Computed values

GW (G₀W₀@r2SCAN) gives ordered GaTe0.5Se0.5 [P-3m1] (external pressure of 4 GPa) a theoretical E_gap of 1.01 eV. Experimentally, GaTe0.5Se0.5 (alloy, monoclinic, C2/m) has a band gap of 1.8 eV (nanostructure, photoluminescence).